Q: What does DFT (PBEsol) give for Ga$_2$PSb (P4/mmm)?
A: The electronic density of states near the Fermi level (within about 0.2 eV) is 0.531 states/eV per atom.

Q: What does PBE+D3 give for GaZn$_2$Mg$_6$N (P4/mmm) (remark: doubtful)?
A: The electronic density of states near the Fermi level (within about 0.2 eV) is 0.442 states/eV per atom.

Task: estimate the DFT-LDA result for W$_3$Cr$_2$N$_5$ (P$\bar{6}$m2).
Answer: electronic density of states near the Fermi level (within about 0.2 eV) 0.699 states/eV per atom

Task: estimate the DFT (PBE) result for Mo$_3$Zr$_3$Si$_2$ (R32) (biaxial ε$_∥$ = +1%, (0001) plane).
Answer: electronic density of states near the Fermi level (within about 0.2 eV) 1.036 states/eV per atom

Task: estimate the optB88-vdW result for ZnMgS$_2$ (P4/mmm) (remark: doubtful).
Answer: electronic density of states near the Fermi level (within about 0.2 eV) 0.048 states/eV per atom

Task: estimate the DFT (PBE) result for AlCo$_2$VO$_6$ (R3) (remark: doubtful).
Answer: electronic density of states near the Fermi level (within about 0.2 eV) 0.283 states/eV per atom, spin polarization ratio near the Fermi energy -92.29 % and maximum local spin moment 2.327 μ_B

Q: What does r2SCAN meta-GGA give for CuPt-ordered Ga$_2$AsSb (R3m) (remark: doubtful)?
A: The electronic density of states near the Fermi level (within about 0.2 eV) is 0.010 states/eV per atom.

Q: What does DFT (PBE) give for NiCu (C2/m) (+3.6% shear strain between [001] and [010])?
A: The electronic density of states near the Fermi level (within about 0.2 eV) is 1.077 states/eV per atom, the average band velocity magnitude at E$_F$ is 2.368 10⁵ m/s, the spin polarization ratio near the Fermi energy is -39.65 %, the maximum local spin moment is 0.194 μ_B, the strain energy is 3.535 meV per atom and the τ is 2.765 GPa.

Q: What does WC give for niobium phosphide (NbP) (P6$_3$/mmc) (optimized from the NiAs prototype)?
A: The electronic density of states near the Fermi level (within about 0.2 eV) is 0.404 states/eV per atom.

Task: estimate the DFT-LDA result for Ni$_2$CoSi$_6$ (Immm) (biaxial ε$_∥$ = +3%, (001) plane).
Answer: electronic density of states near the Fermi level (within about 0.2 eV) 0.166 states/eV per atom, strain energy 22.62 meV per atom and mean in-plane normal stress in the tension-positive convention 9.008 GPa

Task: estimate the DFT (PBE) result for Ni$_3$Fe$_3$Si$_2$ (Pmmm) (biaxial ε$_∥$ = +2%, (100) plane).
Answer: electronic density of states near the Fermi level (within about 0.2 eV) 0.649 states/eV per atom, spin polarization ratio near the Fermi energy -47.19 %, maximum local spin moment 2.247 μ_B, strain energy 3.836 meV per atom and mean in-plane normal stress in the tension-positive convention 2.385 GPa

Task: estimate the DFT (PBEsol) result for α-MoB2 (P6/mmm) (+1.5% shear strain between [0001] and [11-20]).
Answer: electronic density of states near the Fermi level (within about 0.2 eV) 0.483 states/eV per atom, average band velocity magnitude at E$_F$ 6.516 10⁵ m/s, strain energy 0.944 meV per atom and τ 2.391 GPa

Q: What does DFT (PBEsol) give for In$_3$AgO$_2$ (R$\bar{3}$m)?
A: The electronic density of states near the Fermi level (within about 0.2 eV) is 0.422 states/eV per atom.

Q: What does LDA+SOC give for tellurium (Te) (Pm$\bar{3}$m)?
A: The electronic density of states near the Fermi level (within about 0.2 eV) is 0.566 states/eV per atom.

Experiment gives CoTi (Pm-3m) a shear modulus of 54 GPa, a Young's modulus of 143 GPa, a C11 of 203 GPa (rectangular parallelepiped resonance) and a C12 of 129 GPa (rectangular parallelepiped resonance).
Task: estimate the DFT (PBE) result for CoTi (Pm-3m).
Answer: electronic density of states near the Fermi level (within about 0.2 eV) 0.862 states/eV per atom, average band velocity magnitude at E$_F$ 3.481 10⁵ m/s, modulus of rigidity (Hill average) 68.50 GPa, polycrystalline Young's modulus (Hill) 180.6 GPa, elastic stiffness constant C$_{11}$ 257.4 GPa and elastic stiffness constant C$_{12}$ 119.1 GPa

Q: What does LAK give for Ca2HgSb (Fm-3m) (+2% biaxial strain in the (111) plane)?
A: The electronic density of states near the Fermi level (within about 0.2 eV) is 0.736 states/eV per atom and the average band velocity magnitude at E$_F$ is 5.706 10⁵ m/s.

Q: What does DFT-LDA give for Be5Pd (F-43m) (+1% biaxial strain in the (110) plane)?
A: The electronic density of states near the Fermi level (within about 0.2 eV) is 0.150 states/eV per atom.

Q: What does PBE+D3(BJ) give for gallium arsenide (GaAs) (P6$_3$/mmc)?
A: The electronic density of states near the Fermi level (within about 0.2 eV) is 0.422 states/eV per atom, the average band velocity magnitude at E$_F$ is 8.558 10⁵ m/s and the relative energy vs. the sphalerite-type polymorph is 290.0 meV per atom.

Task: estimate the DFT (PBEsol) result for Al2ZnSnO6 (P-6m2).
Answer: electronic density of states near the Fermi level (within about 0.2 eV) 0.091 states/eV per atom

Q: What does PBE+rVV10L give for InSc$_2$ (P6$_3$/mmc) (cell parameters taken from Y$_2$In)?
A: The electronic density of states near the Fermi level (within about 0.2 eV) is 1.500 states/eV per atom.

Q: What does rev-vdW-DF2 give for BiWI (P$\bar{6}$m2) (at p = 1 GPa)?
A: The electronic density of states near the Fermi level (within about 0.2 eV) is 0.943 states/eV per atom.

Q: What does SCAN give for VCr$_3$TaN$_5$ (Cm) (ε_[010] = +1.2%, uniaxial)?
A: The electronic density of states near the Fermi level (within about 0.2 eV) is 0.717 states/eV per atom, the strain energy is 2.137 meV per atom and the longitudinal stress in uniaxial tension (+) or compression (−) is 6.589 GPa.

Task: estimate the LDA (VWN) result for ordered W0.5Mo0.5PI (P-6m2).
Answer: electronic density of states near the Fermi level (within about 0.2 eV) 0.632 states/eV per atom

Q: What does DFT (PBE) give for ReTi (Cmmm)?
A: The electronic density of states near the Fermi level (within about 0.2 eV) is 0.991 states/eV per atom and the average band velocity magnitude at E$_F$ is 4.489 10⁵ m/s.

Task: estimate the DFT (PBE) result for VTaSe$_5$ (I4mm) (at p = 2 GPa).
Answer: electronic density of states near the Fermi level (within about 0.2 eV) 0.642 states/eV per atom and spin polarization ratio near the Fermi energy 8.50 %

Q: What does DFT (PBEsol) give for TaHf (Cmmm) (shear strain of +4.5% between the [001] and [010] directions)?
A: The electronic density of states near the Fermi level (within about 0.2 eV) is 1.700 states/eV per atom and the average band velocity magnitude at E$_F$ is 4.007 10⁵ m/s.

Task: estimate the DFT-LDA result for Pt$_2$ThSi$_2$ (I4/mmm) (cell parameters taken from ThNi$_2$Si$_2$).
Answer: electronic density of states near the Fermi level (within about 0.2 eV) 0.493 states/eV per atom

Q: What does DFT (PBE) give for WCuBa$_2$O$_6$ (Fm$\bar{3}$m)?
A: The electronic density of states near the Fermi level (within about 0.2 eV) is 0.413 states/eV per atom.

Task: estimate the r2SCAN meta-GGA result for LaNi2P2 (I4/mmm).
Answer: electronic density of states near the Fermi level (within about 0.2 eV) 0.392 states/eV per atom

Q: What does DFT (PBE) give for SnCd$_2$Se$_2$Te (Imm2)?
A: The electronic density of states near the Fermi level (within about 0.2 eV) is 0.218 states/eV per atom.

Q: What does optB86b-vdW give for Ti$_2$CN (R$\bar{3}$m) (at p = 5 GPa)?
A: The electronic density of states near the Fermi level (within about 0.2 eV) is 0.321 states/eV per atom and the average band velocity magnitude at E$_F$ is 6.131 10⁵ m/s.

Q: What does DFT (PBE) give for rhombohedral antimony (R$\bar{3}$m) (ε_[11$\bar{2}$0] = +1%, uniaxial) (remark: doubtful: the average over energy may be far from the value at the Fermi level itself, and can even change the other way)?
A: The electronic density of states near the Fermi level (within about 0.2 eV) is 0.063 states/eV per atom.